Simulation summary

At the PET-OMat-S (machine-learned potential) level, FeCoB [#8] (-1.6% uniaxial strain parallel to [010]) shows a V/N of 9 A^3/atom.
According to PET-OMAD-S (machine-learned potential), B13Ge2 [#166] has a V/N of 9 A^3/atom.
At the LDA level, Hg2SSe [P3m1] shows a V/N of 26 A^3/atom.
At the PBEsol level, GaN (gallium mononitride) [#166] shows a V/N of 12 A^3/atom. Experiment gives GaN (P63mc) a volume of 11.52 Å³/atom (diffraction).
According to PBEsol, SnSi2Ge3 [#8] has a V/N of 23 A^3/atom.
At the SCAN level, IrMn [P4/mmm] (+1.2% biaxial strain in the (001) plane) shows a V/N of 13 A^3/atom. Experiment gives unstrained IrMn (P4/mmm) a volume of 13.53 Å³/atom (diffraction).
According to PBE, Hf2Zr2NbN5 [#139] (at a pressure of 10 GPa) has a V/N of 11 A^3/atom.
At the GFN1-xTB (tight binding) level, HfV3N4 [#123] shows a V/N of 9 A^3/atom.